When La2Ru6SiGe3 (P-6m2) (-3.6% biaxial strain in the (0001) plane) is calculated with PET-MAD-S 1.6 (machine-learned potential), the energy relative to the unstrained cell is 32.15 meV/atom and the mean in-plane stress, positive in tension is -9.050 GPa. When Hf2TiNbN4 (Pmmm) (+2% biaxial strain in the (100) plane) is calculated with PW91, the density of states within about 0.2 eV of the Fermi level is 0.407 states/eV per atom. We ran PBE on CrAl2N3 (Pmmn) (remark: not the ground state; doubtful: it includes the strain energy of another functional's geometry) and found that its formation energy is -0.99 eV/atom. When otavite (CdCO3) (R-3c) is calculated with RPBE, the hole mass (harmonic mean over directions) is 2.012 m_e. We ran GW (G0W0 from PBE) on InAl2N3 (P3m1) and found that its calculated smallest direct gap is 2.252 eV. We ran SevenNet-l3i5 (machine-learned potential) on SnGeSi (C2/m) and found that its volume is 25.8 Å³/atom. When MnSiCO (Cm) (+1.5% biaxial strain in the (001) plane) is calculated with PBE, the net magnetic moment is 0.00 μB/atom. We ran GW (G0W0 from PBE) on h-BN (P63/mmc) (+2.4% uniaxial strain along [1-100]) and found that its calculated smallest direct gap is 4.994 eV. As measured, BN (hexagonal (layered), P63/mmc) has a smallest direct gap of 6.42 eV (film, 300 K, photocurrent excitation spectroscopy). When InGaSeTe (R3m) (+3% biaxial strain in the (0001) plane, other dimensions held) is calculated with PET-OMAD-S+D3(BJ) (machine-learned potential), the lowest optical phonon at the zone centre (negative if imaginary) is 40.46 cm⁻¹. When SrCaTiMnO6 (Pmmm) (+1.5% isotropic strain within the (001) plane) is calculated with r2SCAN, the calculated band gap is 0.42 eV. When MoReS4 (P-6m2) is calculated with rev-vdW-DF2, the density of states within about 0.2 eV of the Fermi level is 0.590 states/eV per atom, the spin polarisation near the Fermi level is 8.94 % and the largest spin moment on one atom is 0.240 μB. When D022 NbAl3 (+1.5% isotropic strain within the (001) plane) is calculated with PBEsol, the lowest optical phonon at the zone centre (negative if imaginary) is 170.9 cm⁻¹. We ran SevenNet-l3i5 (machine-learned potential) on GaBiO4 (P3121) and found that its bulk modulus is 16 GPa. We ran SevenNet-0 (machine-learned potential) on SrRu2NbO6 (Fm-3m) and found that its volume is 11.9 Å³/atom. We ran GW (G0W0 from PBE) on CsSnIBr2 perovskite (P4/mmm) (+2% strain applied along the [110] axis) and found that its calculated band gap is 1.03 eV. When unstrained CsSnIBr2 (phase not stated) is measured, the optical gap is 1.65 eV (Tauc plot). We ran WC on ordered Sn0.5Ge0.5 (Pmna) ((001) biaxial strain, ε∥ = +1%, ε⊥ = 0) and found that its density of states within about 0.2 eV of the Fermi level is 0.101 states/eV per atom, its energy relative to the unstrained cell is 2.048 meV/atom and its mean in-plane stress, positive in tension is 1.071 GPa.